DFT results

| compound | symmetry | system | functional | remark | result | experiment |
|---|---|---|---|---|---|---|
| AgAu2Sn | R3m | - | SevenNet-l3i5 (machine-learned potential) | without LO-TO splitting | highest phonon wavenumber at q = 0 (without LO–TO splitting) 121 cm^-1 | - |
| SiO2 | P6222 | +1% uniaxial strain along [0001] | HSE06 | - | calculated direct band gap 7.665 eV | unstrained SiO2 (P42/mnm): optical gap = 8.75 eV (single crystal, 290 K, optical absorption threshold) |
| Sn₄SSeTe₂ | Pm, #6 | - | PBEsol | - | calculated energy band gap 0.6 eV | - |
| cubic perovskite cesium strontium fluoride | - | - | PET-OMat-S (machine-learned potential) | without LO-TO splitting | highest phonon wavenumber at q = 0 (without LO–TO splitting) 323 cm^-1 | - |
| ZnVCrO₄ | Imma, #74 | - | PBEsol | - | density of electronic states g(E) within roughly 0.4 eV on either side of the Fermi level 0.310 states/eV per atom; degree of spin polarisation around EF -95.19 %; maximum atom-resolved spin moment 2.636 Bohr magnetons | - |
| InAsNi₂O₆ | R3, #146 | - | PBE | - | net spin moment 0.0 Bohr magnetons per atom | - |
| Rh₂Cu | I4/mcm, #140 | +1.5% equibiaxial strain in (100), other strain components zero | PBE | - | calculated energy band gap 0.0 eV | - |
| GaMn | Pm3̄m, #221 | - | SCAN | not the ground state | density of electronic states g(E) within roughly 0.4 eV on either side of the Fermi level 0.589 states/eV per atom; maximum atom-resolved spin moment 3.650 Bohr magnetons | - |
| Al₂NP | R3m, #160 | uniaxial [0001] strain of -2.25% | PBE0 | - | calculated direct band gap 1.158 eV | - |
| GaAlO₃ | R3̄c, #167 | - | PBE | - | crystallographic density Dx 5.046 g/cc; ⟨dNN⟩ 1.861 Å; lattice constant a 4.996 Å; cell parameter along the c axis 13.22 Å; average nearest-neighbor distance at the 3-coordinate Ga site 1.844 Å | - |
| Ag₂GaFeTe₄ | I4̄, #82 | - | PET-OMat-S (machine-learned potential) | - | elastic stiffness c44 15.29 GPa | - |
| Ag₂HOI | Pnma, #62 | - | PBE+D3(BJ) | - | average electron effective mass 0.29 mₑ | - |
| Ag₂In | P6₃/mmc, #194 | - | RPBE | - | density of electronic states g(E) within roughly 0.2 eV on either side of the Fermi level 0.224 states/eV per atom | - |
| Li₂AgPd | Fm3̄m, #225 | - | RPBE | - | frequency of the lowest Γ-point optical mode (negative values denote imaginary frequencies) 108.8 cm^-1 | - |
| GdPdGa | Pbcm, #57 | - | PBE+U | - | maximum atom-resolved spin moment 6.960 Bohr magnetons | - |
| ordered Si₂.₅Ge₀.₅N₄ | Pm, #6 | (001) in-plane biaxial strain of +1.5% | r²SCAN | - | average electron effective mass 0.45 mₑ | - |